Calculated properties

Q: What does r²SCAN+U+rVV10 give for TiIBr2 (Cmcm, #63)?
A: The theoretical smallest direct gap is 1.01 eV.

Task: estimate the r2SCAN result for alpha-silver vanadium trioxide (C2/c, #15).
Answer: theoretical smallest direct gap 2.19 eV

Q: What does HSE06 give for ScNaS2 (R-3m, #166)?
A: The theoretical smallest direct gap is 3.68 eV.

Task: estimate the r²SCAN+U result for Co2BaNaO4 (I-4, #82).
Answer: theoretical smallest direct gap 1.45 eV

Q: What does r²SCAN+rVV10 give for CsCdCl3 (P4/mmm)?
A: The theoretical smallest direct gap is 3.79 eV.
When CsCdCl3 (P63/mmc) is measured, the optical gap is 4.75 eV (optical absorption).

Q: What does HSE06 give for LaNa3Br6 (P-31c, #163)?
A: The theoretical smallest direct gap is 5.77 eV.

Q: What does r²SCAN+U give for Ba3FeOsO7 (I4mm)?
A: The theoretical smallest direct gap is 0.68 eV.

Q: What does PBE give for Gd2CoMnO6 (P21/c)?
A: The theoretical smallest direct gap is 0.35 eV.

Q: What does HSE06 give for AgB5S8 (Imm2, #44)?
A: The theoretical smallest direct gap is 2.38 eV.

Task: estimate the r2SCAN result for elemental silicon.
Answer: theoretical smallest direct gap 2.75 eV
Experimentally, it has a smallest direct gap of 3.4 eV (298 K, at Γ).

Q: What does HSE06 give for AlBaGeH (P3m1, #156)?
A: The theoretical smallest direct gap is 1.67 eV, the mass density is 4.62 g/cm³ and the formation energy with respect to competing phases is -89 meV per atom.

Q: What does HSE06 give for TaLuSr2O6 (P21/m, #11)?
A: The theoretical smallest direct gap is 4.56 eV.

Task: estimate the HSE06 result for Pb2LaF7 (R-3m).
Answer: theoretical smallest direct gap 5.85 eV

Q: What does PBE give for PtRb4Ge4 (I-4, #82)?
A: The theoretical smallest direct gap is 0.24 eV.

Q: What does HSE06 give for Sn3LiSbTe5 (R3m, #160)?
A: The theoretical smallest direct gap is 0.25 eV.

Q: What does optB86b-vdW give for SbSeI (Pnma)?
A: The theoretical smallest direct gap is 1.25 eV.